Computed values

Calculations on B27 TiSi with DFT (r2SCAN) yield an a-axis lattice constant of 6.509 Å, a b lattice parameter of 3.634 Å, a lattice constant c of 4.991 Å, a density of 4.273 g cm⁻³, an average distance from each atom to its closest neighbor of 2.477 Å and a shortest bond length from Si to its first coordination sphere of 2.390 Å. Measurements on it find a = 6.55, b = 3.64, c = 4.99 Å (published cell of synthetic TiSi, on the paper's own axes) and a density of 4.21 g/cm³ (X-ray).